Benchmark for SrAl2Si2O8 (P-3)

Lattice constant c. In the lab it is 7.56 Å (powder XRD). Calculations give 7.607 Å with r2SCAN and 7.642 Å with HSE06.